Simulation summary

Within DFT-PBEsol, GaN (uniaxial [1-100] strain of +2%) (remark: without LO-TO splitting) is found to have a top optical phonon of 671 cm-1. Experimentally, unstrained GaN (P63mc) has a highest zone-centre phonon of 692 cm⁻¹ (300 K, inelastic x-ray scattering).
cubic CsPbBr3 (space group Pm-3m) was studied in DFT-r2SCAN, where its calculated band gap equals 2.06 eV.
A sheet of NbReS4 (+1.6% biaxial strain in its plane) was studied in CHGNet 0.3.0+D3(BJ) (machine-learned potential), where its energy relative to the unstrained cell equals 4.619 meV/atom and its mean in-plane stress, positive in tension equals 1.516 N/m.
Within rVV10, ZnWO4 (space group C2/c) is found to have an energy of formation of -2.07 eV/atom. In experiments on ZnWO4 (P2/c), the formation enthalpy is -1235 kJ/mol, or -2.134 eV/atom (298 K).